Computed values

| Formula | Symmetry | Case | measured | Functional | Result |
|---|---|---|---|---|---|
| rhombohedral ScAlO3 | R3m | - | - | r2SCAN meta-GGA | orientationally averaged effective hole mass (harmonic average) 0.899 m₀ |
| zinc-blende HfC | F-43m | +3% uniaxial strain along [001] | - | DFT (PBEsol) | E_strained − E_unstrained 1.641 meV atom⁻¹; stress along the uniaxial loading direction (positive for tension) 1.585 GPa |
| cubic SiIn | Pm-3m | - | - | PET-MAD-S 1.6 (machine-learned potential) | enthalpy of formation 0.59 eV atom⁻¹ |
| face-centered cubic Ru | - | - | Ru (P63/mmc): volume = 13.55 Å³/atom (diffraction) | PET-MAD-S 1.6 (machine-learned potential) | mean atomic volume 13.6 Å³ per atom |
| Sr2Cu2SiGe | Pmm2 | -2% biaxial strain in the (001) plane | - | DFT (PBEsol) | a-axis lattice constant 4.028 Å; lattice parameter b 4.515 Å; c-axis lattice parameter 7.257 Å; mass density 5.071 g/cm^3; average distance from each atom to its closest neighbor 2.650 Å; min. Sr–1NN distance 3.231 Å |
| HfZrO4 | P-4m2 | - | - | GW (G₀W₀@PBEsol) | calculated E_gap 5.95 eV |
| orthorhombic Pb2HfSnO6 | Pmm2 | - | - | DFT (PBEsol) | CBM effective mass 0.33 m₀ |
| tetragonal TaCu | P4/nmm | - | - | DFT (PBEsol) | electronic density of states near the Fermi level (within about 0.2 eV) 0.919 states/eV per atom; average band velocity magnitude at E_F 3.133 10⁵ m/s |